Pb2ZnSeTe2 (P3m1, trigonal); LDA; average volume per atom: 28 Å³/atom
ZrTi4Nb3N8 (R3m); PET-OMAD-S (machine-learned potential); stiffness matrix element C44: 189.2 GPa; isotropic Poisson ratio (VRH): 0.274; polycrystalline longitudinal sound velocity: 8.110 km/s; polycrystalline shear wave velocity: 4.523 km/s; Debye temperature (elastic): 694.4 K
CoZnOTe (R3m, rhombohedral), biaxial ε∥ = -0.5%, (0001) plane; PBE; average volume per atom: 17 Å³/atom
SrCaTiZrO6 (F-43m, cubic); HSE06; calculated direct band gap: 4.001 eV
Fe4Co2PtNi (Amm2, orthorhombic); PBEsol; formation energy: 0.0 eV atom⁻¹
Sr2NCl (R-3m, rhombohedral), biaxially strained by +2% in the (0001) plane, cell otherwise fixed; PBEsol; static relative permittivity: 17
tetragonal Mo5Si3 (I4/mcm, tetragonal); SCAN; electronic DOS in a window of about ±0.4 eV centered on the Fermi energy: 0.828 states/eV per atom
BiSb3Te6, 2D sheet; PW91; calculated energy band gap: 0.8 eV
CdI2, sheet; SCAN; EA: 3.8 eV
Sb2S3 (P-3m1, trigonal); PBE0; calculated direct band gap: 1.354 eV [experiment: Sb2S3 (Pnma): smallest direct gap 1.72 eV (single crystal, direct, optical absorption)]
Rb2SiBrI5 (I4mm, tetragonal); MACE-MPA-0 (machine-learned potential); average volume per atom: 41 Å³/atom
LiH (Fm-3m), -2% uniaxial strain along [111]; HSE06@PBE; calculated energy band gap: 4.0 eV
Cs2O (Pnnm); r2SCAN+rVV10 (remark: doubtful: it includes the strain energy of another functional's geometry); energy relative to the R-3m phase: 53.97 meV per atom
GaAlNSb (P3m1, trigonal); r2SCAN+rVV10 (remark: doubtful); mean Fermi velocity ⟨vF⟩: 4.534 10⁵ m/s
Pb3Ti2SnO9 (P4/mmm); revPBE; effective mass of electrons: 0.75 m_e
InB4Ge (Pmmm, orthorhombic); PBE; formation energy: 0.6 eV atom⁻¹
Ge3Si (P-6m2, hexagonal), -2% uniaxial strain parallel to [0001]; PBEsol (remark: without LO-TO splitting); highest optical phonon frequency at Γ: 465 cm⁻¹
rhombohedral In2O3; r2SCAN (remark: doubtful: two programs disagree under PBEsol); reciprocal of the direction-averaged inverse hole effective mass: 1.660 m_e
L12 HfAl3 (Pm-3m); r2SCAN; electronic DOS in a window of about ±0.2 eV centered on the Fermi energy: 0.423 states/eV per atom; melting point: 1729 K [experiment: HfAl3 (I4/mmm): melting point 1863 K (assessed phase diagram)]
wurtzite BeO (P63mc), +2.4% biaxial strain in the (0001) plane; PBE (remark: without LO-TO splitting); highest optical phonon frequency at Γ: 834 cm⁻¹ [experiment: unstrained BeO (bromellite, P63mc): highest zone-centre phonon 1097 cm⁻¹ (Raman)]
1T-SnSe2 (P-3m1); GW (G₀W₀@PBEsol); calculated direct band gap: 1.314 eV [experiment: smallest direct gap 1.97 eV (CdI2 type, single crystal, 77 K, allowed direct transitions, optical absorption edge)]
LaCuGa2 (Cmmm), at 9 GPa; PBEsol; calculated energy band gap: 0.0 eV
Au4In7Sb (Amm2), at 2 GPa; LDA; average volume per atom: 22 Å³/atom
CoTi (Pm-3m, cubic); revTPSS; magnetic moment: 0.4 Bohr magnetons per atom